{"compound": "monoclinic Nb2TaC2", "space_group": "C2/m, No. 12", "method": "HSE12s", "mean atomic volume [Å^3/atom]": 12.7}
{"compound": "tetragonal tetrabromosilane", "space_group": "I-42m, No. 121", "measured": "SiBr4 (P21/c): volume = 33.91 Å³/atom (147 K, diffraction)", "method": "PET-MAD-S 1.6+D3(BJ) (machine-learned potential)", "mean atomic volume [Å^3/atom]": 33.7}
{"compound": "tetragonal Pt8Co", "space_group": "I4/mmm, No. 139", "method": "r2SCAN", "mean atomic volume [Å^3/atom]": 14.9}
{"compound": "cubic HgV3", "space_group": "Pm-3n, No. 223", "method": "HSE06", "remark": "doubtful", "mean atomic volume [Å^3/atom]": 14.9}
{"compound": "tetragonal SnIrCa", "space_group": "P4/nmm, No. 129", "system": "at a pressure of 3 GPa", "method": "r2SCAN", "mean atomic volume [Å^3/atom]": 22.3}
{"compound": "tetragonal ZnAgCuSiSe4", "space_group": "I-4, No. 82", "method": "HISS+SOC", "mean atomic volume [Å^3/atom]": 22.6}
{"compound": "rhombohedral Zn4AgAu3", "space_group": "R-3m, No. 166", "system": "at a pressure of 10 GPa", "method": "MACE-MPA-0 (machine-learned potential)", "mean atomic volume [Å^3/atom]": 15.0}
{"compound": "cubic aluminium niobate", "space_group": "F-43m, No. 216", "method": "PET-OMAD-S+D3(BJ) (machine-learned potential)", "mean atomic volume [Å^3/atom]": 23.6}
{"compound": "trigonal ordered Hf0.5Ti0.5SeTe", "space_group": "P-3m1, No. 164", "method": "rVV10", "mean atomic volume [Å^3/atom]": 26.5}
{"compound": "monoclinic tellurium(IV) oxide", "space_group": "C2, No. 5", "measured": "TeO2 (P41212): volume = 14.70 Å³/atom (diffraction)", "method": "r2SCAN+SOC", "mean atomic volume [Å^3/atom]": 15.9}
{"compound": "zinc-blende indium(III) antimonide", "system": "under biaxial strain of +2% in the (001) plane", "measured": "unstrained InSb (F-43m): volume = 34.12 Å³/atom (diffraction)", "method": "r2SCAN", "mean atomic volume [Å^3/atom]": 35.9}
{"compound": "monoclinic Al6C3Te2S", "space_group": "C2, No. 5", "method": "PET-OMat-S (machine-learned potential)", "mean atomic volume [Å^3/atom]": 17.9}
{"compound": "trigonal beryllium sulphide", "space_group": "P-3m1, No. 164", "method": "rVV10", "mean atomic volume [Å^3/atom]": 15.9}
{"compound": "tetragonal KCs2OBr", "space_group": "P4/mmm, No. 123", "method": "PBEsol", "mean atomic volume [Å^3/atom]": 34.5}
{"compound": "triclinic ordered Hg0.5Zn0.5Se0.625S0.375", "space_group": "P1, No. 1", "method": "Stillinger-Weber (force field)", "mean atomic volume [Å^3/atom]": 24.2}
{"compound": "orthorhombic Ga2In3MgO8", "space_group": "Imm2, No. 44", "method": "PBEsol", "mean atomic volume [Å^3/atom]": 12.3}
{"compound": "rhombohedral ordered Ga0.2Al0.8As0.6Sb0.4", "space_group": "R3m, No. 160", "method": "LDA", "mean atomic volume [Å^3/atom]": 24.6}
{"compound": "hexagonal Zr2Hf", "space_group": "P6/mmm, No. 191", "system": "under biaxial strain of -0.5% in the (0001) plane", "method": "r2SCAN", "mean atomic volume [Å^3/atom]": 22.5}
{"compound": "MoP", "space_group": "P-6m2", "measured": "volume = 14.35 Å³/atom (diffraction)", "method": "vdW-DF-C09", "mean atomic volume [Å^3/atom]": 14.4}
{"compound": "eta-Ti3N2", "system": "at a pressure of 15 GPa", "method": "HSE06", "mean atomic volume [Å^3/atom]": 10.4}
{"compound": "InGa2AlSb4", "space_group": "I-4", "system": "+1% uniaxial strain along [110]", "method": "PBEsol", "mean atomic volume [Å^3/atom]": 30.2}
{"compound": "In3Al2P5", "space_group": "I-4m2", "method": "r2SCAN+D4", "mean atomic volume [Å^3/atom]": 23.3}
{"compound": "TaNbCN", "space_group": "P63mc", "method": "r2SCAN", "mean atomic volume [Å^3/atom]": 11.2}
{"compound": "cubic CaZrO3", "space_group": "Pm-3m", "measured": "volume = 12.99 Å³/atom (diffraction)", "method": "r2SCAN50", "mean atomic volume [Å^3/atom]": 13.5}